Computed values

crystal	space group	case	functional	remark	result	expt.
ordered K0.5Li0.5AuS	Amm2, #38	-	PBE	-	average volume per atom 27 Å³ per atom	-
M'-type yttrium tantalate	-	under 10 GPa pressure	HSE06@PBE	-	calculated direct gap Eg,dir 6.370 eV	YTaO4 (C2/c) at ambient pressure: optical gap = 5.0 eV (single crystal, absorption edge from Tauc plots of polarized transmittance)
InBPAs	Pm, #6	-	PBEsol	-	average of the 4 shortest interatomic distances from the B site 2.116 Å	-
SnSe2O6	Pa-3, #205	-	MACE-MPA-0 (machine-learned potential)	-	average volume per atom 16 Å³ per atom	-
V4C3N	Pm-3m, #221	-	r2SCAN	doubtful: it includes the strain energy of another functional's geometry	E_form -0.7 eV/atom	-
CrTiCN	R3m, #160	-	r2SCAN	-	DOS near EF (about ±0.2 eV) 0.397 states/eV per atom; average vF 3.811 10⁵ m/s; degree of spin polarisation around EF 46.88 %; largest atomic spin magnetic moment 2.444 Bohr magnetons	-
GeS2 (germanium disulfide)	P4_2/nmc, #137	(001)-plane biaxial strain: -4.5%	PBE+D3(BJ)	-	calculated direct gap Eg,dir 1.636 eV	-
Tl2CdSnTe4	I-42m, #121	uniaxially strained by -0.75% along [110]	PBE0@PBE	-	calculated direct gap Eg,dir 1.649 eV	-
fluorite-type Al2Cu	Fm-3m, #225	-	WC	-	DOS near EF (about ±0.2 eV) 0.281 states/eV per atom; average vF 11.32 10⁵ m/s	-
CoNiGe4	R-3m, #166	-	WC	doubtful: it includes the strain energy of another functional's geometry	E_form -0.2 eV/atom	-
VNbO4	Cmmm, #65	-	revPBE	-	E_form -2.5 eV/atom	-
Sn2PbSi5	Cm, #8	-	GFN1-xTB (tight binding)	-	VRH shear modulus G 20.84 GPa; isotropic Young's modulus in the Voigt–Reuss–Hill (VRH) scheme 55.42 GPa	-
VWSe4	-	2D slab, in the MoWSe4 lattice	PBE	doubtful	WF 5.3 eV	-
ordered W0.5Mo0.5O3	P2_1, #4	(001)-plane biaxial strain: +1.6%	WC	-	E_strained − E_unstrained 1.349 meV per atom; average of the two in-plane principal stresses (tension taken as positive) 1.424 GPa	-
CuZr	Pm-3m	+3% biaxial strain in the (111) plane	PBE	doubtful	DOS near EF (about ±0.2 eV) 1.218 states/eV per atom	-
LiCu7O4	C2/m	-	r2SCAN	-	average volume per atom 13 Å³ per atom	-